Simulation summary

1. hcp Pb (space group P63/mmc): GGA-PBE volume 31.9 Å³/atom; vs experiment: volume = 29.31 Å³/atom (diffraction)
2. Li3Sb (space group Fm-3m), +1% uniaxial strain along [111]: HSE06@PBE calculated smallest direct gap 2.943 eV; vs experiment: Li3Sb (Fm-3m): smallest direct gap = 3.1 eV (film, optical)
3. Cu$_{3}$Pt$_{2}$ (space group P$\bar{3}$m1): r²SCAN (remark: doubtful) density of states within about 0.2 eV of the Fermi level 0.626 states/eV per atom
4. zircon-type AsO$_{4}$Sc: GGA-PBEsol density 4.385 g/cm³, mean distance to the nearest neighbour 1.779 Å, lattice constant a 6.739 Å, lattice constant c 6.132 Å, mean distance from the Sc site to its 8 nearest neighbours 2.219 Å; vs experiment: a = 6.72, c = 6.112 Å (zircon type)
5. OZn (space group F$\bar{4}$3m): GGA-PBE hole mass (harmonic mean over directions) 0.372 m_e; vs experiment: OZn (P63mc): hole mass = 0.59 m_e (overall value)
6. NiAs-type PtSb: GGA-PBEsol elastic Debye temperature 203.9 K
7. ordered SrSe$_{0.75}$S$_{0.25}$ (space group Pm$\bar{3}$m): GGA-PBEsol static dielectric constant 12.0
8. CHfMoTi (space group P6$_{3}$mc): GGA-PBEsol lowest optical phonon at the zone centre (negative if imaginary) -57.22 cm⁻¹
9. CHfNb$_{2}$ (space group P6$_{3}$/mmc): GGA-PBEsol formation energy -0.34 eV/atom
10. MgCdSe2 (space group R-3m), on the lattice of MgZnSe2: HSE calculated band gap 1.58 eV
11. rocksalt CNb (space group Fm$\bar{3}$m), under biaxial strain of -1.6% in the (001) plane: r²SCAN volume 11.0 Å³/atom; vs experiment: unstrained CNb (Fm-3m): volume = 11.16 Å³/atom (diffraction)
12. Ga3P2As (space group I-4m2): PET-OMAD-S (machine-learned potential) shear modulus (Hill average) 42.63 GPa, Young's modulus (Hill average) 107.1 GPa, elastic constant C11 138.0 GPa, elastic constant C12 27.47 GPa, elastic constant C13 54.22 GPa, elastic constant C33 110.9 GPa
13. LuVSe4 (space group I41/amd): r²SCAN volume 26.8 Å³/atom
14. Ca3NSb (space group Pm-3m): HSE06@PBE calculated smallest direct gap 1.318 eV
15. ordered AlSb$_{0.5}$P$_{0.5}$ (space group P$\bar{4}$m2): GGA-PBEsol bulk modulus 67 GPa
16. 9R Li (space group R-3m), +3.38% shear strain between [11-20] and [0001]: revPBE density of states within about 0.2 eV of the Fermi level 0.498 states/eV per atom, mean Fermi velocity 7.801 10⁵ m/s
17. B2 RuAl (space group Pm-3m), +1.6% biaxial strain in the (001) plane: optB88-vdW (remark: doubtful) energy relative to the unstrained cell 6.278 meV/atom
18. cubic Br$_{3}$CaCs: GGA-PBE mean electron effective mass 0.34 m_e
19. Ga2AlNAs2 (space group I-4m2): PET-OMat-S (machine-learned potential) volume 19.1 Å³/atom
20. ordered Rb$_{0.25}$Li$_{0.75}$I (space group Pm$\bar{3}$m): r²SCAN mean electron effective mass 0.34 m_e
21. TaAl (space group P4/mmm): PET-OMat-S (machine-learned potential) volume 16.8 Å³/atom
22. Al$_{5}$TaTiW (space group P4/mmm): PET-OMAD-S (machine-learned potential) bulk modulus 131 GPa
23. wurtzite SeZn: GGA-PBEsol bulk modulus 66 GPa; vs experiment: SeZn (F-43m): bulk modulus = 59.5 GPa
24. Bi$_{2}$O$_{6}$Sr (space group P$\bar{3}$1m), lattice parameters set to SrSb$_{2}$O$_{6}$ values: PET-OMat-S (machine-learned potential) lowest optical phonon at the zone centre (negative if imaginary) 69.28 cm⁻¹
25. AsBGaSb (space group R3m), under biaxial strain of +1.6% in the (0001) plane: MACE-MPA-0 (machine-learned potential) lowest optical phonon at the zone centre (negative if imaginary) 71.76 cm⁻¹
26. Be (space group P6$_{3}$/mmc): r²SCAN resistivity times mean free path, ρλ (in the basal plane) 17.38 10⁻¹⁶ Ω m², resistivity times mean free path, ρλ (along c) 26.20 10⁻¹⁶ Ω m², Poisson's ratio (Hill average) 0.039, longitudinal speed of sound in a polycrystal 13.53 km/s, transverse speed of sound in a polycrystal 9.375 km/s, elastic Debye temperature 1524 K; vs experiment: Poisson's ratio = 0.032 (polycrystal, 295 K), longitudinal speed of sound = 12900 m/s (typical value), transverse speed of sound = 8880 m/s (293 K), Debye temperature = 1440 K (hcp)
27. InPt$_{3}$ (space group Pm$\bar{3}$m), lattice parameters set to Ag$_{3}$In values: AM05 density of states within about 0.2 eV of the Fermi level 0.861 states/eV per atom, mean Fermi velocity 3.519 10⁵ m/s
28. Ag$_{2}$Si$_{2}$Sr (space group I4/mmm): LDA density of states within about 0.2 eV of the Fermi level 0.287 states/eV per atom
29. C15 Al$_{2}$Lu: GGA-PBEsol phonon-limited resistivity at 300 K 25.4 μΩ cm
30. AlB2-type B$_{2}$Nb (space group P6/mmm), under biaxial strain of -1% in the (11$\bar{2}$0) plane: PBE+SOC calculated band gap 0.00 eV; vs experiment: unstrained B2Nb (AlB2 type, P6/mmm): band gap = 0 eV (a metal, no gap)
31. B$_{3}$InN$_{4}$ (space group P$\bar{4}$3m): GGA-PBEsol (remark: doubtful) hole mass (harmonic mean over directions) 1.043 m_e
32. rocksalt ClRb (space group Fm$\bar{3}$m): PET-OMAD-S (machine-learned potential) longitudinal speed of sound in a polycrystal 3.100 km/s, transverse speed of sound in a polycrystal 1.713 km/s, elastic Debye temperature 173.7 K; vs experiment: longitudinal speed of sound = 3.08 km/s (at 298 K), transverse speed of sound = 1.65 km/s (rock salt, 300 K, Hill average of single-crystal elastic constants, resonance), Debye temperature = 165 K (calorimetric, limit T to 0 K)